According to PET-OMat-S (machine-learned potential), Cd substituting for Al (4-fold site) in Sr2Pt4Al3Si (space group C222) (1 in 9) has a substitution energy of 1.1 eV. According to GW (G₀W₀@HSE06), tetragonal Rb2In3 (space group I4/mmm) has a calculated band gap of 0.6 eV. According to r2SCAN+rVV10, the (100) surface of TlFeS2 (space group C2/m) (10.1 Å film) (remark: not the ground state; doubtful) has a calculated band gap of 0.0 eV. At the r2SCAN+rVV10 level, the (100) face of tetragonal Rb2NiCl5 (space group I4mm) (thickness t = 7.0 Å) shows a magnetic moment of 0.1 μB per atom. According to PBEsol+SOC, the Ni_W defect in tetragonal tungsten(VI) oxide (space group P4/ncc) (with 25% nickel) has a net spin moment of the cell of 2.077 μB, a largest spin moment on one atom of 0.825 μB and a largest orbital moment on one atom, in size of 0.045 μB. At the HSE06 level, a thin film exposing the (010) face of BeHg4Te5 (thickness: approx. 9 Å, indexing: ordered cell, substitution: S for outermost Te) shows an ionization energy of 5.8 eV. At the r²SCAN level, Hf substituting for Ti (next to 1 C and 5 O) in Ti4CO5 (space group P-1) (1 in 12) (remark: doubtful: two programs disagree under PBEsol) shows a substitution energy of -0.4 eV. According to HSE06, the Va_Ti^{0} defect in orthorhombic ZrTi2N (space group Cmmm) (36-atom simulation cell, with respect to the elemental phases) (remark: doubtful: it includes the strain energy of another functional's geometry) has a formation energy of 4.2 eV. According to HISS, the (100) face of orthorhombic Zr2ZnN (space group Cmcm) (thickness t = 8.1 Å) has a density of states within about 0.2 eV of the Fermi level of 0.500 states/eV per atom. At the r2SCAN+D3(BJ) level, the (100) face of tetragonal Rb2CuAuCl6 (space group I4/mmm) (thickness t = 14.0 Å) shows a surface energy of 0.3 J/m². According to r²SCAN, the In_Na^{0} defect (site 1 of 2) in rhombohedral Na2YInI6 (space group R3) (30-atom simulation cell, with respect to the elemental phases) has a formation energy of 2.1 eV. At the PET-OMat-S+D3(BJ) (machine-learned potential) level, AlCl3 (space group R-3) shows a formation energy of -1.8 eV per atom. Measurements on AlCl3 (C2/m) find a formation enthalpy of -704.3 kJ/mol (298.15 K, evaluated thermochemical table).